Calculated properties

| crystal | symmetry | case | theory | result | expt. |
|---|---|---|---|---|---|
| Sb12SiO20 | I23 | - | DFT-HSE06 | calculated smallest direct band-gap energy Eg,dir 3.73 eV | - |
| Bi3LaO12Ti3 | Pc, no. 7 | - | r²SCAN+rVV10 | shear modulus G 62 GPa; Young modulus 155 GPa | - |
| low-temperature GeS2 | Fdd2, no. 43 | - | HSE06+D3 | ΔEf -0.4 eV atom⁻¹ | GeS2 (phase not stated): formation enthalpy = -125.4 kJ/mol (298 K) |
| ZrOSe | P213 | - | an optimally tuned hybrid (PBE-based) | tuned fraction of short-range exact exchange 29.0 %; Wannier function spread (tuning orbital) 2.56 Å² | - |
| Na2TlSb | Fm-3m | - | r²SCAN+rVV10 | crystallographic density Dx 5.89 g cm⁻³; formation energy ΔEcp relative to the most competing phases 10 meV atom⁻¹; E_coh 2.26 eV atom⁻¹ | - |
| Fe3MnTa2 | P63/mmc, no. 194 | - | DFT-r2SCAN | magnetic moment per atom 0.3 μB/atom | - |
| Nb3Te4 | P63/m, no. 176 | - | DFT-r2SCAN | crystallographic density Dx 7.07 g cm⁻³; formation energy ΔEcp relative to the most competing phases -43 meV atom⁻¹; E_coh 4.60 eV atom⁻¹; Fermi-level density of states 0.47 per eV per atom | - |
| ReSiTa | P-62m, no. 189 | - | r²SCAN+rVV10 | V/N 15 Å^3/atom | - |
| ordered As2Se1.5S1.5 | Pmc21, no. 26 | - | r²SCAN+rVV10 | V/N 23 Å^3/atom | - |
| Cu2MgSiS4 | Pmn21 | - | a calculation of effective masses (r²SCAN on HSE06+D3's structure, without spin-orbit coupling) | electron density-of-states effective mass 0.70 mₑ; hole density-of-states effective mass 1.58 mₑ; average hole effective mass 1.30 mₑ; minimum CB to CB+1 separation ΔE_min around the CBM 0.15 eV; smallest principal value of the conduction-band effective mass tensor 0.41 mₑ; heaviest principal electron mass 1.09 mₑ | - |
| MgSc2O4 | Fd-3m | no spin | r²SCAN+U+rVV10 | crystallographic density Dx 3.56 g cm⁻³ | - |
| ilmenite-type NiMnO3 | R-3 | start: r²SCAN | spin-polarised G₀W₀@r²SCAN | energy of the lowest unoccupied d state above the CBM (G0W0 from r2SCAN) 0.00 eV | - |
| X1-Gd2O5Si | - | - | an estimate of Ce³⁺'s light (r²SCAN+U ΔSCF and a learned potential's force constants, scaled to measurement) | predicted energy of the 5d–4f luminescence of Ce³⁺ 2.87 eV | - |
| Ba3O4Zn | Pnma, no. 62 | - | DFT-r2SCAN | magnetic moment per atom 0.0 μB/atom | - |
| Sr2LaTa3O11 | Immm | - | DFT-HSE06 | calculated E_gap 4.6 eV | - |
| Mg2Rh3Si | P4132, no. 213 | - | DFT-r2SCAN | V/N 15 Å^3/atom | - |